Calculated properties

1. Au2InBi2 in P21/m, +1.6% biaxial strain in the (100) plane: PBEsol unit cell dimension a 5.686 angstrom, cell parameter along the b axis 4.588 angstrom, c lattice constant 9.961 angstrom, D_calc 11.85 g/cc, average nearest-neighbor distance 2.837 angstrom, d_min(Au–first shell) 2.789 angstrom
2. C10H8As3O6Ta in C2: r2SCAN+D3(BJ) (remark: doubtful) unit cell dimension a 10.05 angstrom
3. Ga3Al5PAs7 in R3m, at 3 GPa: HSE06 unit cell dimension a 3.946 angstrom, c lattice constant 77.30 angstrom, D_calc 4.298 g/cc, average nearest-neighbor distance 2.409 angstrom, d_min(Ga–first shell) 2.347 angstrom, first-shell Ga bond distance (max.) 2.429 angstrom
4. Ta2Mn3Al in P4/mmm: PBEsol unit cell dimension a 3.034 angstrom, c lattice constant 8.775 angstrom, D_calc 11.38 g/cc, average nearest-neighbor distance 2.585 angstrom, d_min(Ta–first shell) 2.586 angstrom, first-shell Ta bond distance (max.) 3.065 angstrom
5. Sc2Ti2O7 in Fd-3m: HSE06 unit cell dimension a 9.788 angstrom, D_calc 4.216 g/cc, average nearest-neighbor distance 1.979 angstrom, d_min(Sc–first shell) 2.119 angstrom, first-shell Sc bond distance (max.) 2.357 angstrom
6. MnFe5Co2 in I4/mmm: PBEsol unit cell dimension a 5.606 angstrom, c lattice constant 5.561 angstrom, D_calc 8.589 g/cc, average nearest-neighbor distance 2.421 angstrom
7. VPtGa in Cmcm, -3% uniaxial strain along [010]: PBEsol unit cell dimension a 4.383 angstrom, cell parameter along the b axis 7.310 angstrom, c lattice constant 5.282 angstrom, D_calc 12.39 g/cc, average nearest-neighbor distance 2.522 angstrom, d_min(Pt–first shell) 2.462 angstrom
8. Cu2CdGeS3Te in Cm: HSE06 unit cell dimension a 8.088 angstrom, cell parameter along the b axis 8.001 angstrom, c lattice constant 6.713 angstrom, D_calc 5.042 g/cc, average nearest-neighbor distance 2.346 angstrom, β (conventional cell) 125.6 °
9. HfSb in P63/mmc: r2SCAN unit cell dimension a 4.102 angstrom, c lattice constant 13.28 angstrom, D_calc 10.30 g/cc, average nearest-neighbor distance 2.871 angstrom, shortest distance between hafnium and a neighbouring atom 2.848 angstrom
10. TiSn2S2Te2Se2 in C2/m, -3% biaxial strain in the (100) plane: r2SCAN+D3(BJ) unit cell dimension a 14.55 angstrom, cell parameter along the b axis 3.590 angstrom, c lattice constant 9.194 angstrom, D_calc 5.452 g/cc, average nearest-neighbor distance 2.599 angstrom, d_min(Se–first shell) 2.573 angstrom
11. hexagonal iron germanide in P6/mmm: r2SCAN unit cell dimension a 4.987 angstrom, c lattice constant 4.111 angstrom, D_calc 7.228 g/cc, average nearest-neighbor distance 2.499 angstrom, d_min(Fe–first shell) 2.493 angstrom, first-shell Fe bond distance (max.) 2.510 angstrom [measured: a = 4.983, c = 4.049 Å (B35 (CoSn-type) kagome, above CDW transition, single crystal, 150 K, synchrotron single-crystal XRD)]
12. NbW5Mo2 in I4/mmm: r2SCAN unit cell dimension a 6.355 angstrom, c lattice constant 6.357 angstrom, D_calc 15.57 g/cc, average nearest-neighbor distance 2.752 angstrom